Crystal, Space group, System, Method, Remark, Result, experiment
TaWAs2, Pmm2, uniaxially strained by -1.5% along [001], DFT-LDA, -, density of states within about 0.2 eV of the Fermi level 0.387 states/eV per atom; mean Fermi velocity 4.773 10⁵ m/s, -
La2PtSi6, Amm2, -, GGA-PBEsol, -, density of states within about 0.2 eV of the Fermi level 0.365 states/eV per atom, -
WC-type niobium(III) nitride, P-6m2, "(0001) biaxial strain, ε = -3%", r²SCAN, -, "density of states within about 0.2 eV of the Fermi level 0.074 states/eV per atom; energy relative to the unstrained cell 50.57 meV/atom; mean in-plane stress, positive in tension -25.82 GPa", -
dicobalt boride (Co2B), I4/mcm, -, GGA-PBE, -, density of states within about 0.2 eV of the Fermi level 1.001 states/eV per atom; spin polarisation near the Fermi level -48.54 %; largest spin moment on one atom 1.076 μB, "ordered moment 0.764 μB (for Co, saturation magnetization)"
Mg7Li, P-6m2, -1.5% biaxial strain in the (0001) plane, vdW-DF-C09, -, "density of states within about 0.2 eV of the Fermi level 0.383 states/eV per atom; energy relative to the unstrained cell 2.762 meV/atom; mean in-plane stress, positive in tension -1.318 GPa", -
ReCrS4, P-6m2, -, GGA-PBE, -, density of states within about 0.2 eV of the Fermi level 0.633 states/eV per atom, -
Ta, Im-3m, at 20 GPa, GGA-PBEsol, -, "density of states within about 0.2 eV of the Fermi level 1.234 states/eV per atom; mean Fermi velocity 6.534 10⁵ m/s; Drude plasma energy (mean over directions) 9.620 eV; resistivity times mean free path, ρλ (mean over directions) 3.935 10⁻¹⁶ Ω m²", Ta (Im-3m) at ambient pressure: plasma energy 6.2 eV
fluorite-type CoSi2, Fm-3m, -, LAK, -, density of states within about 0.2 eV of the Fermi level 0.327 states/eV per atom; mean Fermi velocity 7.722 10⁵ m/s, -
hexagonal tungsten monocarbide, -, -, r²SCAN, -, density of states within about 0.2 eV of the Fermi level 0.131 states/eV per atom, -
Ba2Fe2OS2F2, I4/mmm, uniaxially strained by -1.2% along [001], GGA-PBE, "doubtful: the average over energy may be far from the value at the Fermi level itself, and can even change the other way", density of states within about 0.2 eV of the Fermi level 0.315 states/eV per atom; spin polarisation near the Fermi level -49.67 %, -
MnP-type nickel monogermanide, -, "(001) biaxial strain, ε = -2.4%", GGA-PBE, -, "density of states within about 0.2 eV of the Fermi level 0.376 states/eV per atom; energy relative to the unstrained cell 10.16 meV/atom; mean in-plane stress, positive in tension -4.874 GPa", -
rock-salt hafnium(III) nitride, -, -, rev-vdW-DF2, -, density of states within about 0.2 eV of the Fermi level 0.304 states/eV per atom; mean Fermi velocity 10.82 10⁵ m/s; shear modulus (Hill average) 168.5 GPa; Young's modulus (Hill average) 420.5 GPa; elastic constant C11 613.9 GPa; elastic constant C12 109.9 GPa, "shear modulus 141 GPa (isotropic average), Young's modulus 420 GPa (ceramic, 298 K, stoichiometric, porosity unknown), C11 679 GPa (295 K, neutron scattering), C12 119 GPa (rock salt)"
Ag3Cu3Pb2, Pmm2, -, RPBE, -, density of states within about 0.2 eV of the Fermi level 0.274 states/eV per atom, -
MgMo4Al, C2/m, -, PBE+SOC, -, density of states within about 0.2 eV of the Fermi level 0.784 states/eV per atom, -
Ti2NbTa2C5, R3m, "(10-10) biaxial strain, ε = -0.5%", GGA-PBE, -, "density of states within about 0.2 eV of the Fermi level 0.308 states/eV per atom; energy relative to the unstrained cell 1.109 meV/atom; mean in-plane stress, positive in tension -3.139 GPa", -
LaIrSi3, I4mm, -, PW91, -, density of states within about 0.2 eV of the Fermi level 0.332 states/eV per atom, -
HfMo, Cmmm, -, DFT-LDA, -, density of states within about 0.2 eV of the Fermi level 1.081 states/eV per atom; mean Fermi velocity 5.289 10⁵ m/s, -
TaHfSi2, P21/m, same cell size and shape as ZrHfSi2, GGA-PBEsol, -, density of states within about 0.2 eV of the Fermi level 0.467 states/eV per atom, -
Ta3Ti2C5, I4/mmm, -, LAK, -, density of states within about 0.2 eV of the Fermi level 0.280 states/eV per atom, -
ZrSSe, P63mc, same cell size and shape as MoSSe, DFT-LDA, -, density of states within about 0.2 eV of the Fermi level 0.762 states/eV per atom, -
TiGeSi, F222, "uniaxial strain ∥ [100]: +3%, transverse dimensions constant", GGA-PBE, -, density of states within about 0.2 eV of the Fermi level 0.356 states/eV per atom, -
Ta2NbMoP4, P3m1, -, r²SCAN, -, density of states within about 0.2 eV of the Fermi level 0.299 states/eV per atom, -
WMn, Cmm2, -, SCAN, -, density of states within about 0.2 eV of the Fermi level 0.789 states/eV per atom; spin polarisation near the Fermi level 31.15 %; largest spin moment on one atom 1.989 μB, -
face-centered cubic copper, -, -, PBE+D3(BJ), -, density of states within about 0.2 eV of the Fermi level 0.290 states/eV per atom; mean Fermi velocity 11.26 10⁵ m/s; shear modulus (Hill average) 59.55 GPa; Young's modulus (Hill average) 158.8 GPa; Poisson's ratio (Hill average) 0.333; longitudinal speed of sound in a polycrystal 5.099 km/s, "shear modulus 48 GPa (bulk), Young's modulus 117 GPa (bulk material), Poisson's ratio 0.35 (fcc), longitudinal speed of sound 5010 m/s (298 K, rolled)"
rock-salt scandium monoantimonide, Fm-3m, -, GGA-PBE, -, density of states within about 0.2 eV of the Fermi level 0.184 states/eV per atom; mean Fermi velocity 6.529 10⁵ m/s; shear modulus (Hill average) 35.52 GPa; Young's modulus (Hill average) 90.36 GPa; elastic constant C11 151.1 GPa; elastic constant C12 23.55 GPa, -
PdNi3Ge2Si2, Pm, -, GGA-PBE, -, density of states within about 0.2 eV of the Fermi level 0.321 states/eV per atom, -
Mn3Co2Ni, P4/mmm, "(001) biaxial strain, ε = +1.6%", GGA-PBE, -, "density of states within about 0.2 eV of the Fermi level 0.794 states/eV per atom; spin polarisation near the Fermi level 61.33 %; largest spin moment on one atom 3.290 μB; energy relative to the unstrained cell 5.013 meV/atom; mean in-plane stress, positive in tension 4.265 GPa", -
RhCu, R-3m, -, r²SCAN, -, density of states within about 0.2 eV of the Fermi level 1.325 states/eV per atom; mean Fermi velocity 3.479 10⁵ m/s, -
tetragonal dimanganese antimonide, -, -, DFT-LDA, not the ground state, density of states within about 0.2 eV of the Fermi level 1.161 states/eV per atom; spin polarisation near the Fermi level -25.93 %; largest spin moment on one atom 3.388 μB, "ordered moment 2.13 μB (single crystal, for Mn, single-crystal neutron diffraction extrapolated to 0 K)"
Pt, Fm-3m, -, DFT-LDA, -, density of states within about 0.2 eV of the Fermi level 1.748 states/eV per atom; mean Fermi velocity 4.452 10⁵ m/s; shear modulus (Hill average) 72.74 GPa; Young's modulus (Hill average) 202.7 GPa; elastic constant C11 383.7 GPa; elastic constant C12 282.0 GPa, "shear modulus 62 GPa, Young's modulus 170 GPa (polycrystal, wire), C11 358 GPa (extrapolated to 0 K), C12 251 GPa (cubic, single crystal, 298 K)"
body-centered cubic columbium, -, -, GGA-PBE, -, density of states within about 0.2 eV of the Fermi level 1.533 states/eV per atom; mean Fermi velocity 5.537 10⁵ m/s; shear modulus (Hill average) 27.62 GPa; Young's modulus (Hill average) 78.60 GPa; elastic constant C11 242.4 GPa; elastic constant C12 133.9 GPa, "shear modulus 37.5 GPa (bcc, polycrystal, 298 K, commercial purity), Young's modulus 104 GPa (298 K, dynamic impact), C11 247.4 GPa (bcc, single crystal, ultrasonic), C12 139 GPa (bcc, single crystal)"
In2GaSb3, P3m1, -, r²SCAN, -, density of states within about 0.2 eV of the Fermi level 0.023 states/eV per atom; shear modulus (Hill average) 25.05 GPa; Young's modulus (Hill average) 63.59 GPa; elastic constant C11 82.53 GPa; elastic constant C12 28.70 GPa; elastic constant C13 24.84 GPa, -